Simulation summary

With DFT (PBEsol), we obtain for MgTiPdIn (space group F-43m) an electronic density of states near the Fermi level (within about 0.2 eV) of 0.562 states/eV per atom, an average Fermi velocity of 3.682 10⁵ m/s, a VRH shear modulus G of 26.51 GPa, a Young's modulus (Voigt–Reuss–Hill average) of 73.46 GPa, a c11 of 114.9 GPa and a c12 of 102.9 GPa.
With DFT-LDA, we obtain for TiC (space group P-6m2) an electronic density of states near the Fermi level (within about 0.2 eV) of 0.218 states/eV per atom and an average Fermi velocity of 2.599 10⁵ m/s.
With r2SCAN meta-GGA, we obtain for γ′-Co4N (ε_[111] = -1%, uniaxial) an electronic density of states near the Fermi level (within about 0.2 eV) of 0.932 states/eV per atom, a spin polarization P close to the Fermi level of -78.60 %, a maximum site-projected spin moment of 2.100 μB, a strain energy of 0.398 meV per atom and a uniaxial stress (tension positive) of -1.655 GPa. When Co4N (Pm-3m) is measured, the ordered moment is 1.75 μB (film, for Co, 17 K, polarised neutron reflectivity at 0.5 T).
Calculations on PdNiIn (space group P4/nmm) with r2SCAN meta-GGA yield an electronic density of states near the Fermi level (within about 0.2 eV) of 0.555 states/eV per atom.
With SOGGA, we obtain for MgScTiCSn (space group Pmmm) (+2.25% uniaxial strain along [010]) an electronic density of states near the Fermi level (within about 0.2 eV) of 0.590 states/eV per atom, a strain energy of 4.582 meV per atom and a uniaxial stress (tension positive) of 3.928 GPa.
With DFT (PBEsol), we obtain for V3Mo5 (space group P4/mmm) (-1.5% biaxial strain in the (001) plane, other dimensions held) an electronic density of states near the Fermi level (within about 0.2 eV) of 0.548 states/eV per atom, a strain energy of 12.40 meV per atom and a mean in-plane stress σ∥ (positive = tensile) of -9.720 GPa.
Calculations on RuSn2 (space group I4/mcm) (+2% biaxial strain in the (110) plane, other dimensions held) with DFT (PBEsol) yield an electronic density of states near the Fermi level (within about 0.2 eV) of 0.678 states/eV per atom, a strain energy of 14.31 meV per atom and a mean in-plane stress σ∥ (positive = tensile) of 5.594 GPa.
Calculations on ordered GaP0.25Sb0.75 (space group Cm) (under biaxial strain of -0.8% in the (001) plane) with DFT-LDA yield an electronic density of states near the Fermi level (within about 0.2 eV) of 0.036 states/eV per atom.